Simulation summary

Fe14CoNi (space group I4/mmm), +2% biaxial strain in the (001) plane | MACE-MPA-0 (machine-learned potential) | average volume per atom: 12 Å3/atom
AgTlMnTe2 (space group F222) | DFT (PBEsol) | average volume per atom: 27 Å3/atom
ordered Ta0.5Nb0.5Mo (space group Pmmm) | DFT (PBEsol) | average volume per atom: 16 Å3/atom
BAl3P2As2 (space group Cmm2) | DFT (PBEsol) | average volume per atom: 19 Å3/atom
CsCuCoS2 (space group I-4m2), +4.5% uniaxial strain along [001] | DFT (PBEsol) | average volume per atom: 21 Å3/atom
YIn3N4 (space group Pm-3m) | MS2 | average volume per atom: 13 Å3/atom
Cd9Li (space group Pmmm) | PET-MAD-S 1.6 (machine-learned potential) | average volume per atom: 21 Å3/atom
Rh3Co (space group Pm-3m), +1.5% uniaxial strain along [110] | OFR2 | average volume per atom: 13 Å3/atom
Pt3Ir2CuAl6 (space group Cmmm) | vdW-DF-C09 | average volume per atom: 14 Å3/atom
Cr2ZrS4 (space group C2/m), spins ferromagnetic | DFT (PBEsol) | average volume per atom: 17 Å3/atom
Ga5Al3Se7S (space group P3m1), at 1.5 GPa | r2SCAN+D3(BJ) | average volume per atom: 23 Å3/atom
ordered Ge0.8Si0.2C (space group R3m), at 2 GPa | rev-vdW-DF2 | average volume per atom: 12 Å3/atom
LaHfNO2 (space group Pmma) | LAK | average volume per atom: 14 Å3/atom
WGeO4 (space group Pnna) | PET-MAD-S 1.6 (machine-learned potential) | average volume per atom: 13 Å3/atom
Al2SbAs (space group P-6m2) | SevenNet-l3i5 (machine-learned potential) | average volume per atom: 21 Å3/atom
KAuCl4 (space group P21/c) | optB88-vdW | average volume per atom: 27 Å3/atom [experimental value: volume = 27.61 Å³/atom (diffraction)]
HgCd6S7 (space group R3m) | hybrid DFT (HSE06) | average volume per atom: 26 Å3/atom
Sc4PdCu2Ga (space group R-3m), +0.5% biaxial strain in the (11-20) plane | DFT (r2SCAN) | average volume per atom: 18 Å3/atom
VCoGe (space group Pnma), -1.6% biaxial strain in the (001) plane | MACE-MPA-0 (machine-learned potential) | average volume per atom: 13 Å3/atom
WAs2 (space group C2/m) | DFT (r2SCAN) | average volume per atom: 16 Å3/atom
CuAg6 (space group R-3m), at 10 GPa | PET-MAD-S 1.6 (machine-learned potential) | average volume per atom: 15 Å3/atom
AuAg2S2 (space group I4/mmm) | vdW-DF | average volume per atom: 23 Å3/atom
Co4Rh (space group I4/m), at 8 GPa | DFT (r2SCAN) | average volume per atom: 11 Å3/atom
AgAu2InSn2 (space group P-4m2) | DFT (PBEsol) | average volume per atom: 23 Å3/atom
Fe4CuAl5 (space group P4/mmm) | DFT (PBEsol) | average volume per atom: 12 Å3/atom
CaNiO2 (space group P4/mmm) | rMS-RPBEl | average volume per atom: 12 Å3/atom
β-MgMoO4 (space group C2/m) | DFT (PBEsol) | average volume per atom: 13 Å3/atom [experimental value: volume = 13.23 Å³/atom (293 K, diffraction)]
C6HBr2N3O6 (space group C2) | HSE06+D3 | average volume per atom: 14 Å3/atom [experimental value: volume = 14.61 Å³/atom (296 K, diffraction)]
Ni4GeSi (space group P4/mmm) | PET-OMat-S (machine-learned potential) | average volume per atom: 13 Å3/atom
Ta4IrCu3Al4 (space group Amm2), at 10 GPa | DFT (PBEsol) | average volume per atom: 14 Å3/atom
Ta5Cr2 (space group C2/m) | MACE-MPA-0 (machine-learned potential) | average volume per atom: 16 Å3/atom
V2Sn3S3Se7 (space group P3m1) | r2SCAN+D3(BJ) | average volume per atom: 23 Å3/atom